Calculated properties

[PBEsol] delafossite ScCuO2 (R-3m), -1.2% uniaxial strain along [0001]: volume = 13 Å³/atom [observed: unstrained ScCuO2 (R-3m): volume = 12.75 Å³/atom (diffraction)]
[SevenNet-l3i5 (machine-learned potential)] Rh3Zn (P63/mmc): volume = 14 Å³/atom
[PET-OMAD-S (machine-learned potential)] Ni2In3 (P-3m1): volume = 17 Å³/atom [observed: volume = 17.65 Å³/atom (diffraction)]
[PET-OMAD-S (machine-learned potential)] Al8P5Sb3 (Pm): volume = 23 Å³/atom
[r2SCAN] orthorhombic HfRhSi2 (Pmn21): volume = 15 Å³/atom
[PET-OMat-S+D3(BJ) (machine-learned potential)] cubic MgLu2O4 (Fd-3m): volume = 13 Å³/atom
[PBEsol] rhombohedral Al7P4Sb3 (R3): volume = 24 Å³/atom
[PBEsol] rhombohedral LaY3O6 (R3): volume = 15 Å³/atom
[r2SCAN] orthorhombic La2CuAuZn4Sn2 (Amm2): volume = 21 Å³/atom
[PET-OMat-S (machine-learned potential)] orthorhombic V2Al (Cmcm), at 6 GPa: volume = 14 Å³/atom
[r2SCAN] SrCd2F6 (P-31m): volume = 17 Å³/atom
[PBEsol] orthorhombic TiTa2Ge6 (C222): volume = 16 Å³/atom